First-principles data

PET-OMAD-S (machine-learned potential) gives AuCuAl2 in No. 164 an elastic constant C11 of 104.6 GPa, an elastic constant C12 of 110.9 GPa, an elastic constant C13 of 79.19 GPa, an elastic constant C33 of 200.3 GPa and an elastic constant C44 of 52.79 GPa. PET-OMat-S (machine-learned potential) gives Fe2AsBr in No. 166 an elastic constant C11 of 90.51 GPa, an elastic constant C12 of 79.60 GPa, an elastic constant C13 of 23.90 GPa, an elastic constant C33 of 94.37 GPa and an elastic constant C44 of -3.80 GPa. PET-OMat-S (machine-learned potential) gives NiAuSi4 in No. 123 an elastic constant C11 of 142.4 GPa, an elastic constant C12 of 88.08 GPa, an elastic constant C13 of 109.8 GPa, an elastic constant C33 of 157.5 GPa and an elastic constant C44 of -16.63 GPa. MACE-MPA-0 (machine-learned potential) predicts that LiYSeTe in No. 156 has an elastic constant C11 of 66.94 GPa, an elastic constant C12 of 17.53 GPa, an elastic constant C13 of 6.17 GPa, an elastic constant C33 of 66.17 GPa and an elastic constant C44 of -8.25 GPa. PET-OMat-S (machine-learned potential) gives Co3Cu3Sn2 in No. 160 an elastic constant C11 of 173.6 GPa, an elastic constant C12 of 121.5 GPa, an elastic constant C13 of 93.17 GPa, an elastic constant C33 of 206.0 GPa and an elastic constant C44 of 3.08 GPa. DFT-PBEsol predicts that AgCu2Bi in F-43m (remark: doubtful: the cell is unstable against strain in DFT) has an elastic constant C11 of 81.92 GPa, an elastic constant C12 of 105.4 GPa and an elastic constant C44 of -61.20 GPa. PET-OMat-S+D3(BJ) (machine-learned potential) predicts that Lu2S2Se in No. 164 has an elastic constant C11 of 55.91 GPa, an elastic constant C12 of 28.91 GPa, an elastic constant C13 of 16.72 GPa, an elastic constant C33 of 93.09 GPa and an elastic constant C44 of -3.26 GPa. PET-OMat-S (machine-learned potential) gives body-centered cubic Pb (remark: doubtful: the cell is unstable against strain in DFT) an elastic constant C11 of 35.25 GPa, an elastic constant C12 of 44.58 GPa and an elastic constant C44 of 17.33 GPa. DFT-PBE gives Ti in No. 229 (remark: doubtful: the cell is unstable against strain in DFT) an elastic constant C11 of 91.21 GPa, an elastic constant C12 of 113.3 GPa and an elastic constant C44 of 39.26 GPa. SevenNet-l3i5 (machine-learned potential) gives GeHfN2 in No. 166 an elastic constant C11 of 343.7 GPa, an elastic constant C12 of 157.2 GPa, an elastic constant C13 of 129.2 GPa, an elastic constant C33 of 176.6 GPa and an elastic constant C44 of -3.00 GPa. PET-OMat-S (machine-learned potential) gives MgAgCd2 in No. 225 an elastic constant C11 of 52.56 GPa, an elastic constant C12 of 61.72 GPa and an elastic constant C44 of 35.84 GPa. SevenNet-l3i5 (machine-learned potential) predicts that Pb3SnO in No. 221 has an elastic constant C11 of 93.54 GPa, an elastic constant C12 of 52.01 GPa and an elastic constant C44 of -0.90 GPa. PET-OMat-S (machine-learned potential) predicts that C5HfN8 in No. 82 has an elastic constant C11 of 136.2 GPa, an elastic constant C12 of 163.6 GPa, an elastic constant C13 of 84.16 GPa, an elastic constant C33 of 421.8 GPa and an elastic constant C44 of 47.66 GPa. SevenNet-0 (machine-learned potential) gives CeOSe in F-43m (on the lattice of CeOS) an elastic constant C11 of 179.0 GPa, an elastic constant C12 of 101.5 GPa and an elastic constant C44 of -3162 GPa. DFT-PBE gives BaCaOS in No. 160 (remark: doubtful: the cell is unstable against strain in DFT) an elastic constant C11 of 47.56 GPa, an elastic constant C12 of 80.79 GPa, an elastic constant C13 of 35.12 GPa, an elastic constant C33 of 107.1 GPa and an elastic constant C44 of 20.68 GPa. PET-OMAD-S (machine-learned potential) gives MoAl2 in No. 141 an elastic constant C11 of 142.6 GPa, an elastic constant C12 of 182.7 GPa, an elastic constant C13 of 112.9 GPa, an elastic constant C33 of 214.3 GPa and an elastic constant C44 of 98.36 GPa. PET-OMAD-S (machine-learned potential) predicts that Y2GaP3 in No. 187 has an elastic constant C11 of 128.0 GPa, an elastic constant C12 of 50.08 GPa, an elastic constant C13 of 51.33 GPa, an elastic constant C33 of 153.8 GPa and an elastic constant C44 of -991.5 GPa. DFT (r2SCAN) predicts that AlN (in the WN lattice) has an elastic constant C11 of 401.1 GPa, an elastic constant C12 of 151.4 GPa, an elastic constant C13 of -178.2 GPa, an elastic constant C33 of -353.7 GPa and an elastic constant C44 of 23.52 GPa. When unstrained AlN (P63mc) is measured, the C13 is 98.9 GPa (single crystal, 300 K). When unstrained AlN (wurtzite, P63mc) is measured, the C11 is 411 GPa (single crystal, Brillouin scattering), the C12 is 149 GPa (298 K), the C33 is 389 GPa (298 K) and the C44 is 120 GPa (300 K). PET-MAD-S 1.6+D3(BJ) (machine-learned potential) gives BaHgF2Cl2 in R-3m an elastic constant C11 of 17.76 GPa, an elastic constant C12 of 44.49 GPa, an elastic constant C13 of 15.17 GPa, an elastic constant C33 of 42.95 GPa and an elastic constant C44 of -1.43 GPa. MACE-MPA-0 (machine-learned potential) predicts that AgCuIn in No. 156 has an elastic constant C11 of 130.7 GPa, an elastic constant C12 of 74.50 GPa, an elastic constant C13 of 50.24 GPa, an elastic constant C33 of 106.3 GPa and an elastic constant C44 of 8.84 GPa. MACE-MPA-0+D3(BJ) (machine-learned potential) predicts that MgAl2SiO6 in No. 187 (remark: doubtful: the cell is unstable against strain in DFT) has an elastic constant C11 of 180.2 GPa, an elastic constant C12 of 332.6 GPa, an elastic constant C13 of 79.58 GPa, an elastic constant C33 of 145.4 GPa and an elastic constant C44 of 80.62 GPa. PET-OMat-S+D3(BJ) (machine-learned potential) gives K3HI2 in P4/mmm an elastic constant C11 of 20.69 GPa, an elastic constant C12 of 11.14 GPa, an elastic constant C13 of 1.42 GPa, an elastic constant C33 of 15.94 GPa and an elastic constant C44 of -6.97 GPa. MACE-MPA-0 (machine-learned potential) gives Re2Si in P63/mmc (remark: doubtful: the cell is unstable against strain in DFT) an elastic constant C11 of 310.9 GPa, an elastic constant C12 of 567.2 GPa, an elastic constant C13 of 286.0 GPa, an elastic constant C33 of 593.4 GPa and an elastic constant C44 of -24.94 GPa. EAM (force field) predicts that Co4TiAl3 in No. 229 has an elastic constant C11 of 117.3 GPa, an elastic constant C12 of 121.4 GPa and an elastic constant C44 of 69.34 GPa. PET-OMat-S (machine-learned potential) gives KCuMoN2 in No. 115 an elastic constant C11 of 142.9 GPa, an elastic constant C12 of 114.3 GPa, an elastic constant C13 of 19.70 GPa, an elastic constant C33 of 94.98 GPa and an elastic constant C44 of -8.15 GPa. MACE-MPA-0 (machine-learned potential) gives GdScO3 in No. 156 an elastic constant C11 of 222.0 GPa, an elastic constant C12 of 142.7 GPa, an elastic constant C13 of 92.61 GPa, an elastic constant C33 of 161.9 GPa and an elastic constant C44 of 70.04 GPa. PET-OMat-S (machine-learned potential) predicts that Ni in No. 229 (remark: doubtful: the cell is unstable against strain in DFT) has an elastic constant C11 of 155.8 GPa, an elastic constant C12 of 221.9 GPa and an elastic constant C44 of 156.6 GPa. PBE+D3(BJ) gives ZnSnO2 in No. 99 (remark: doubtful: the cell is unstable against strain in DFT) an elastic constant C11 of 90.60 GPa, an elastic constant C12 of 83.83 GPa, an elastic constant C13 of 9.67 GPa, an elastic constant C33 of 20.55 GPa and an elastic constant C44 of -5.16 GPa. PET-MAD-S 1.6 (machine-learned potential) predicts that Cu2AuIn in No. 216 has an elastic constant C11 of 102.5 GPa, an elastic constant C12 of 113.1 GPa and an elastic constant C44 of 25.51 GPa. DFT-PBE predicts that La2BiF2Cl in No. 99 (remark: doubtful: the cell is unstable against strain in DFT) has an elastic constant C11 of 85.18 GPa, an elastic constant C12 of 24.65 GPa, an elastic constant C13 of 46.90 GPa, an elastic constant C33 of 73.93 GPa and an elastic constant C44 of -30.32 GPa. MACE-MPA-0 (machine-learned potential) predicts that Sr3Cr2O5Br2 in No. 139 has an elastic constant C11 of 147.8 GPa, an elastic constant C12 of 63.93 GPa, an elastic constant C13 of -0.01 GPa, an elastic constant C33 of -8.36 GPa and an elastic constant C44 of 4.34 GPa. SevenNet-0 (machine-learned potential) predicts that YLuO3 in No. 167 has an elastic constant C11 of -2971 GPa, an elastic constant C12 of 3394 GPa, an elastic constant C13 of 67.14 GPa, an elastic constant C33 of 157.3 GPa and an elastic constant C44 of 41.60 GPa.